Computed values

Formula, Space group, System, Theory, Remark, Volume [Å³/atom], experiment
orthorhombic NaLi2O3, Amm2, -, MACE-MPA-0 (machine-learned potential), -, 11.2, -
cubic YZn2, Fd-3m, -, DFT-PBEsol, -, 18.3, -
rhombohedral Sn2Zn3O5, R3m, -, DFT-PBEsol, -, 13.8, -
ScGaO3, R3c, -1% uniaxial strain along [0001], PET-OMat-S (machine-learned potential), -, 10.9, -
α-Si3N4, P31c, -, DFT-PBE, -, 10.7, volume = 10.49 Å³/atom (diffraction)
InGaO3, C2/m, -, SevenNet-l3i5 (machine-learned potential), -, 12.0, InGaO3 (P63/mmc): volume = 11.42 Å³/atom (diffraction)
rhombohedral GaBN2, R3m, -, WC, -, 8.8, -
Ag5FI4, I4/mmm, -, PET-MAD-S 1.6 (machine-learned potential), -, 27.9, -
AlGaP2, P3m1, +2% biaxial strain in the (0001) plane, GFN1-xTB (tight binding), -, 22.6, -
orthorhombic Ta2Se5, Pbam, -, SevenNet-l3i5+D3(BJ) (machine-learned potential), doubtful: it relaxed to a cell whose proportions differ from the given one's by over 8%, 24.8, -
trigonal Li2F, P-3m1, under uniaxial strain of -0.8% in the [11-20] direction, PET-OMAD-S (machine-learned potential), -, 11.5, -
Zn2SeTe, P3m1, -3.6% uniaxial strain along [0001], PET-OMat-S+D3(BJ) (machine-learned potential), -, 25.0, -